Simulation summary

[PET-OMat-S+D3(BJ) (machine-learned potential)] NbP (I41md), +1% uniaxial strain along [001]: V/N = 15.7 Å³ per atom
[SevenNet-l3i5 (machine-learned potential)] Mg2SnGeO6 (R3): c44 = 66.75 GPa, Poisson's ratio (Voigt–Reuss–Hill average) = 0.276, longitudinal acoustic velocity (polycrystalline average) = 7.067 km s⁻¹, speed of sound (shear waves, polycrystal) = 3.930 km s⁻¹, θ_D^el = 587.6 K
[PET-OMAD-S (machine-learned potential)] Cu2ZnSnS4 (I-42m), +1.5% shear strain between [110] and [001]: strain energy = 0.575 meV/atom, tangential stress = 0.616 GPa
[LDA] zinc-blende ZnS, (001) biaxial strain, ε = +0.8%: theoretical band gap = 2.04 eV [experiment: unstrained ZnS (sphalerite, F-43m): band gap 3.6 eV]
[PBE0@PBE] W3MoS5Se3 (Pm): theoretical band gap = 2.07 eV
[PBEsol] ZnAl (Pm-3m): ρ_calc = 4.919 g cm⁻³, ⟨d_NN⟩ = 2.726 Å, length of lattice vector a = 3.147 Å, ⟨d_NN⟩ (Al site, 8-fold coordination) = 2.726 Å
[PBEsol] FeCl2 (P42/mnm), (001) biaxial strain, ε = -2.4% (remark: not the ground state): total magnetic moment per atom = 1.33 Bohr magnetons per atom [experiment: unstrained FeCl2 (R-3m): saturation moment per atom 1.467 μB (single crystal, in a saturating field, 4.2 K, saturation magnetisation above the metamagnetic transition)]
[PET-OMAD-S (machine-learned potential)] P2Se (I41/amd): incompressibility = 88 GPa
[PET-OMat-S (machine-learned potential)] NbIr3 (Pm-3m), P = 7.5 GPa: incompressibility = 340 GPa
[rev-vdW-DF2] GeSi3C3Sn (P3m1), at 4 GPa: V/N = 13.8 Å³ per atom
[PET-OMat-S (machine-learned potential)] Nb4AlN5 (C2/m), -3% biaxial strain in the (100) plane: V/N = 10.2 Å³ per atom
[r²SCAN+rVV10] ordered Zr0.5Hf0.5Si (Pmmm): theoretical band gap = 0.00 eV
[PBEsol] AlGa2Sb3S9, 2D sheet: theoretical minimum direct energy gap = 1.133 eV
[PBEsol] CaMnBi2 (I-4m2): largest single-site spin moment (m_max) = 3.634 μ_B [experiment: CaMnBi2 (P4/nmm): ordered moment 3.68 μB (single crystal, for Mn, 50 K, single-crystal neutron diffraction)]
[PBE] ZrSi2N4 (Pm), uniaxial [010] strain of -3.6% (remark: doubtful: the k-points may have missed a band edge, or a crossing of bands): m_e* = 1.10 m₀
[MACE-MPA-0 (machine-learned potential)] ordered NiSi0.25Ge0.75 (R3) (remark: without LO-TO splitting): highest phonon wavenumber at q = 0 (without LO–TO splitting) = 320 cm-1
[HSE06] Ge11Si (P3m1) (remark: doubtful: the step to a band edge, which was taken from another method's bands, may not hold here): theoretical minimum direct energy gap = 0.190 eV
[PBE+D3(BJ)] BCT-ZnO: V/N = 12.7 Å³ per atom [experiment: ZnO (P63mc): volume 11.90 Å³/atom (293 K, diffraction)]
[PBEsol] GaScO3 (R-3): length of lattice vector a = 5.165 Å, unit cell dimension c = 13.82 Å, ρ_calc = 5.076 g cm⁻³, ⟨d_NN⟩ = 1.969 Å, minimum first-shell distance around Ga = 1.951 Å, first-shell Ga bond distance (max.) = 2.083 Å
[LDA (VWN)] Na3TaS4 (I-43m): m_e* = 1.16 m₀
[PBEsol] GaAlAsSb (R3m), +4.5% shear strain between [0001] and [1-100]: lowest zone-centre optic mode frequency (negative when imaginary) = 48.60 cm-1
[PBEsol] SiC3 (P-4m2), (001) biaxial strain, ε = +4.5%: theoretical minimum direct energy gap = 1.431 eV
[r2SCAN] Pt3PdSi4 (Pm), under +2.4% shear between [001] and [100]: D(E) averaged from about 0.2 eV below to about 0.2 eV above E_F = 0.219 states/eV per atom
[SevenNet-0 (machine-learned potential)] Ba2TlReO6 (Fm-3m): lowest zone-centre optic mode frequency (negative when imaginary) = -154.2 cm-1
[PBE] SnGeC14 (P-4m2), +0.5% biaxial strain in the (001) plane: relative change in the (001) interplanar spacing = -0.239 %
[SevenNet-0 (machine-learned potential)] Li3Cu (Pm-3m): lowest zone-centre optic mode frequency (negative when imaginary) = 189.0 cm-1
[MACE-MPA-0 (machine-learned potential)] ordered Cd0.5Zn0.5S (Cm), uniaxial [001] strain of +1%: V/N = 23.1 Å³ per atom
[PBE+D3] willemite-II Si3N4, (111) biaxial strain, ε = -1%: theoretical minimum direct energy gap = 4.256 eV [experiment: unstrained Si3N4 (Fd-3m): band gap 5.05 eV]
[HSE06] ordered CaTe0.75Se0.25 (Pm-3m): theoretical minimum direct energy gap = 2.480 eV
[r2SCAN] Ba3ZrTi2O9 (Amm2) (remark: doubtful): hole effective mass (harmonic mean over directions) = 1.449 m₀
[PBE] ordered In0.5Ga0.5N (Pmn21), uniaxial [010] strain of -2%: V/N = 13.7 Å³ per atom
[PBE] GaAlO3 (Cm), (100) biaxial strain, ε = -0.75%: theoretical minimum direct energy gap = 3.340 eV [experiment: GaAlO3 (alloy, R-3c): band gap 6.45 eV (film, XPS energy-loss onset)]